Calculated properties

Crystal & Space group & Case & observed & Functional & Remark & E_form [eV/atom] \\
\hline
MoVS3Se & Cm & sheet, 1 layer & - & SevenNet-l3i5 (machine-learned potential) & doubtful: it includes the strain energy of another functional's geometry & -0.8 \\
beta-O4SiSr2 & - & - & formation enthalpy = -2329 kJ/mol, or -3.448 eV/atom (monoclinic) & DFT (r2SCAN) & - & -3.3 \\
Sr-La-Cu-Ag compound SrLa2Cu3Ag3 & P-62m, No. 189 & - & - & DFT (r2SCAN) & - & -0.2 \\
Ag3Al4Co4CuNi4 & Immm, No. 71 & - & - & MACE-MPA-0 (machine-learned potential) & - & -0.1 \\
Pd-Cu-Sn compound Pd2CuSn4 & R-3m, No. 166 & - & - & DFT (PBEsol) & - & -0.3 \\
Rb3Na6Sb2AsO12 & I222 & - & - & MACE-MPA-0 (machine-learned potential) & - & -1.8 \\
CaMg5Cu2 & Immm & - & - & hybrid DFT (HSE06) & doubtful: it includes the strain energy of another functional's geometry & -0.1 \\
TaNb2W2Mo & Amm2 & - & - & hybrid DFT (HSE06) & doubtful: it includes the strain energy of another functional's geometry & -0.1 \\
Yb-Hg compound YbHg3 & P63/mmc, No. 194 & - & - & DFT (r2SCAN) & doubtful: two programs disagree under PBEsol & -0.5 \\
Ca-La-Zn compound CaLa4Zn5 & P4/mmm, No. 123 & - & - & DFT (PBEsol) & - & -0.3 \\
Ir4PSb3ScTa2Y & Pm, No. 6 & - & - & TPSS & doubtful: it includes the strain energy of another functional's geometry & -0.7 \\
ordered Hf0.5Zr0.25Ti0.25Se2 & P2, No. 3 & freestanding sheet, number of layers: 1 & - & r²SCAN+D3(BJ) & - & -1.4 \\
NiTe & I4/m & - & NiTe (P63/mmc): formation enthalpy = -38 kJ/mol (298 K) & DFT (PBEsol) & - & -0.2 \\
magnesium telluride (MgTe) & P42/mnm, No. 136 & - & MgTe (phase not stated): formation enthalpy = -209.3 kJ/mol (298.15 K) & hybrid DFT (HSE06) & - & -1.0 \\
LaRhNiSnSb & P4/nmm & - & - & DFT-LDA & doubtful: it includes the strain energy of another functional's geometry & -0.8 \\
MgCdPbHgSe4 & I-4 & - & - & PET-OMat-S (machine-learned potential) & - & -0.6 \\
gamma-Ba4O9Ta2 & P63/m, No. 176 & - & - & r²SCAN+rVV10 & - & -3.3 \\
ordered Sc3AsSe0.5S1.5 & C2, No. 5 & - & - & AM05 & doubtful: it includes the strain energy of another functional's geometry & -1.7 \\
CdCs2GeOS3 & P1, No. 1 & - & - & hybrid DFT (HSE06) & - & -1.1 \\
cesium iron fluoride (CsFeF4) & Pbcm, No. 57 & - & - & hybrid DFT (HSE06) & not the ground state & -2.8 \\
HfPdGe & Pnma & - & - & DFT (PBEsol) & - & -0.9 \\
Rh-Co-Ni compound Rh4CoNi5 & C2/m, No. 12 & - & - & DFT (r2SCAN) & - & 0.0 \\
ordered Hf0.75Ti0.25Bi & Pmmn, No. 59 & freestanding sheet, number of layers: 1 & - & r²SCAN+SOC & doubtful: it includes the strain energy of another functional's geometry & -0.2 \\
cadmium vanadium oxide (CdV2O6) & Amm2, No. 38 & - & - & hybrid DFT (HSE06) & - & -2.1 \\
rubidium antimonide (RbSb) & P21/c, No. 14 & - & RbSb (P212121): formation enthalpy = -100 kJ/mol (298.15 K, National Bureau of Standards selected value) & DFT (r2SCAN) & - & -0.6 \\
Co-Pd-Ni compound Co5PdNi6 & Cmmm, No. 65 & - & - & PET-OMat-S (machine-learned potential) & - & 0.0 \\
Mn-Pt-Co compound MnPt4Co4 & I4/mmm, No. 139 & - & - & DFT (PBEsol) & - & -0.1 \\
AtIPb & Cm, No. 8 & - & - & DFT (r2SCAN) & doubtful: it includes the strain energy of another functional's geometry & -0.9 \\
cesium indium bromide (Cs3InBr4) & I4/mmm, No. 139 & - & - & DFT-LDA & doubtful: it includes the strain energy of another functional's geometry & -1.7 \\
strontium bismuth copper sulfide (SrBiCuS3) & Cmcm, No. 63 & - & - & DFT (PBEsol) & - & -1.0 \\
Br2ClZr & Cmcm, No. 63 & - & - & SevenNet-0 (machine-learned potential) & doubtful: it includes the strain energy of another functional's geometry & -1.6 \\
Ba2GePbS8Sr2 & Pm, No. 6 & - & - & DFT-LDA & doubtful: it includes the strain energy of another functional's geometry & -1.4 \\